Crystal & Symmetry & Case & Functional & Remark & Result & experiment \\
\hline
tetragonal Ga₄AlP₄As & I4̄m2 & - & r2SCAN+rVV10 & - & calculated Eg (direct) 1.673 eV & - \\
rhombohedral Sc₂S₂Se & R3̄m & - & ωB97X & - & calculated Eg (direct) 8.348 eV & - \\
tetragonal gallium vanadate (GaVO₄) & I4₁/amd & same cell size and shape as ScVO₄ & GW (G₀W₀@r2SCAN) & - & calculated Eg (direct) 4.141 eV & - \\
cubic strontium lutetium oxide (SrLu₂O₄) & Fd3̄m & - & HSE06 hybrid DFT & - & calculated Eg (direct) 5.207 eV & - \\
tetragonal Mg₂PbZnSe₄ & I4̄2m & same cell size and shape as Mg₂HgZnSe₄ & r2SCAN meta-GGA & - & calculated Eg (direct) 2.365 eV & - \\
rhombohedral Ba₃Lu₄O₉ & R3 & - & HISS+SOC & - & calculated Eg (direct) 5.694 eV & band gap = 5.64 eV (powder, diffuse reflectance) \\
tetragonal potassium niobate (KNbO₃) & P4mm & ε = -4.5% along [001], all other strain components zero & LMBJ & - & calculated Eg (direct) 3.256 eV & - \\
hexagonal LuHAt₂ & P6₃/mmc & - & HSE06+D3(BJ) & - & calculated Eg (direct) 3.452 eV & - \\
monoclinic Ge₅SSeTe₃ & Cm & under biaxial strain of -2% in the (001) plane & r2SCAN+SOC & - & calculated Eg (direct) 0.823 eV & - \\
rhombohedral ordered Mg₀.₄Zn₀.₆O & R3̄m & - & HSE06 hybrid DFT & - & calculated Eg (direct) 3.919 eV & Mg0.4Zn0.6O (alloy, wurtzite, P63mc): optical gap = 4.35 eV (film, 298 K, direct-gap plot, excitonic edge, barrier layer, optical transmittance) \\
rhombohedral Na₂TaBiO₆ & R3 & under biaxial strain of -0.8% in the (101̄0) plane & DFT-LDA & - & calculated Eg (direct) 1.797 eV & - \\
tetragonal ordered Ga₀.₈Al₀.₂Sb & I4̄m2 & - & HSE06 hybrid DFT & - & calculated Eg (direct) 0.937 eV & Ga0.8Al0.2Sb (alloy, F-43m): band gap = 0.94 eV (300 K, cast ingot, p-type 8.6e17 to 2.8e18 cm-3, optical) \\
tetragonal ordered In₀.₅Al₀.₅P & P4̄m2 & under biaxial strain of +1% in the (110) plane & HSE06 hybrid DFT & - & calculated Eg (direct) 2.441 eV & In0.5Al0.5P (alloy, F-43m): smallest direct gap = 2.61 eV (film, 6e+17 carriers per cm³, p-type cladding layer in laser structure, photoreflectance) \\
YCd2SbO6 & R3 & +1.5% shear strain between [0001] and [11-20] & HSE06 hybrid DFT & - & calculated Eg (direct) 3.530 eV; elastic strain energy 0.697 meV atom⁻¹; shear stress σs 1.137 GPa & - \\
Sn3S4Se2 & C2/m & - & B3LYP & - & calculated Eg (direct) 2.164 eV & - \\
monoclinic Ba₂CaPbSe₄ & P2/m & same cell size and shape as Ba₂CaPbTe₄ & optPBE-vdW & - & calculated Eg (direct) 2.122 eV & - \\
monoclinic Ca₂N₂S & C2/c & ε_[010] = +1.6%, uniaxial & HSE06 hybrid DFT & doubtful & calculated Eg (direct) 0.497 eV & - \\
rhombohedral ordered MgS₀.₅Te₀.₅ & R3m & (0001)-plane biaxial strain: +4.5%, cell clamped out of plane & HSE12 & - & calculated Eg (direct) 2.574 eV & - \\
KAu2PSe4 & I222 & - & HSE06 hybrid DFT & - & calculated Eg (direct) 2.123 eV & - \\
trigonal Al₆P₃AsSb₂ & P3m1 & ε = +1% along [0001], all other strain components zero & LC-ωPBE & - & calculated Eg (direct) 5.417 eV & - \\
trigonal ordered In₀.₅Ga₀.₅P & P3m1 & at 1.5 GPa & DD-r2SCANH & - & calculated Eg (direct) 1.583 eV & In0.5Ga0.5P (alloy, F-43m) at ambient pressure: band gap = 1.98 eV \\
monoclinic indium oxide (In₂O₃) & C2/m & - & DD-RSH-CAM+SOC & - & calculated Eg (direct) 3.105 eV & In2O3 (Ia-3): band gap = 2.6 eV \\
tetragonal AgTlI₂ & I4/mcm & - & MS2 & - & calculated Eg (direct) 1.736 eV & - \\
tetragonal ordered CdSe₀.₅Te₀.₅ & I4̄2d & at 2 GPa & HSE06 hybrid DFT & - & calculated Eg (direct) 1.525 eV & - \\